DFT results

Task: estimate the r2SCAN result for a (0 0 1)-oriented surface of Pd5Be4P (space group P4/mmm).
Answer: H adsorption energy (r2SCAN) -0.41 eV, S adsorption energy (r2SCAN) -0.62 eV and r²SCAN adsorption energy difference ΔE_H* − ΔE_S* 0.21 eV

Task: estimate the HSE06 result for Hf3SnO8 (space group P-1).
Answer: calculated direct band gap 4.99 eV and calculated band gap with SOC 5.00 eV

Task: estimate the HSE06 result for Pb7EuTh8Cl48 (space group P-3).
Answer: calculated E_gap 2.84 eV

Task: estimate the the study of adsorption in BEEF-vdW (on RPBE's structures) result for a (0 0 1)-oriented surface of W2Os3Ir3 (space group P2_1/m) (slab: large).
Answer: BEEF-vdW ensemble spread of the N* binding energy 0.26 eV, BEEF-vdW ensemble spread of the O* binding energy 0.16 eV and σ_BEEF-vdW(ΔE_ads(N) − ΔE_ads(O)) 0.29 eV

Task: estimate the r2SCAN+U result for Y11W12O45(BO3) (space group Cm) (remark: the magnetic order is undecided).
Answer: maximum local moment m_max 0.43 μB, volume magnetization μ_0M 0.00 T and energy by which FM order is favored over the best competing order 0.0 meV per magnetic atom

Q: What does r2SCAN give for NaBa2Sm3Ag2O10 (space group Amm2)?
A: The cell volume per atom is 14.6 Å³ per atom.

Q: What does DD-r2SCANH with spin-orbit coupling give for GaAlO3 (space group R-3)?
A: The calculated E_gap is 7.65 eV.
Experimentally, GaAlO3 (alloy, R-3c) has a band gap of 6.45 eV (film, XPS energy-loss onset).

Q: What does r2SCAN give for Y2Zn16Al (space group R3m)?
A: The net magnetization is 0.00 μ_B/atom.

Task: estimate the PBEsol result for Mg2CdF6 (space group P42/mnm).
Answer: ΔH_f -3.06 eV atom⁻¹

Q: What does HSE06 give for MgInO(PO4) (space group P-1)?
A: The calculated E_gap is 5.18 eV.

Q: What does r2SCAN give for a (3 1 1)-oriented surface of ZrSn2 (space group Fddd)?
A: The adsorption energy of intact H2 (r²SCAN) is -0.43 eV.

Task: estimate the r2SCAN+rVV10 result for MgBe2Te3 (space group Cc).
Answer: modulus of rigidity (G) 27 GPa and tensile modulus 69 GPa

Task: estimate the r2SCAN result for CaScS2 (space group R-3m).
Answer: calculated E_gap 0.00 eV

Task: estimate the r2SCAN result for Li4Ca3Si2N6 (space group C2/m).
Answer: calculated direct band gap 3.22 eV

Task: estimate the PBE0 result for Sr23AgZr4O32 (space group Cmmm).
Answer: theoretical density 4.83 g/cm3 and decomposition energy ΔE_d (compound minus competing phases) 31 meV atom⁻¹

Task: estimate the r2SCAN+rVV10 result for HgS (space group I4_132).
Answer: calculated E_gap 0.76 eV
Experimentally, HgS (α (trigonal)) has a band gap of 2.0 eV.

Task: estimate the HSE06 result for Ba7Sr6Hg(O2)14 (space group P1).
Answer: calculated direct band gap 3.34 eV

Q: What does r2SCAN give for ZrN (space group P6_3/mmc)?
A: The theoretical density is 7.23 g/cm3, the cohesive energy (E_coh) is 7.18 eV atom⁻¹ and the DOS(E_F) is 0.10 per eV per atom.
Experiment gives ZrN (cubic, Fm-3m) a density of 7.3 g/cm³ (293 K) and a cohesive energy of 7.51 eV per atom (atomization energy from thermochemical data at 298 K).

Task: estimate the HSE06+D3 result for CdGaPS (space group R3m).
Answer: ΔH_f -0.59 eV atom⁻¹

Task: estimate the r2SCAN+rVV10 result for Sr4SiTeSe (space group Pnma).
Answer: compression modulus 28 GPa

Task: estimate the r2SCAN result for FeGa4 (space group P4/mmm).
Answer: ΔH_f 0.04 eV atom⁻¹

Task: estimate the r2SCAN+rVV10 result for BaMgO2 (space group P3121).
Answer: theoretical density 4.79 g/cm3, decomposition energy ΔE_d (compound minus competing phases) 68 meV atom⁻¹ and cohesive energy (E_coh) 5.30 eV atom⁻¹

Q: What does r2SCAN give for a (01-12)-oriented surface of CoNi6N (space group R-3)?
A: The work function φ is 4.52 eV.

Q: What does r2SCAN+rVV10 give for Ba2XeO6 (space group P-3m1)?
A: The theoretical density is 6.34 g/cm3, the decomposition energy ΔE_d (compound minus competing phases) is 207 meV atom⁻¹ and the cohesive energy (E_coh) is 3.67 eV atom⁻¹.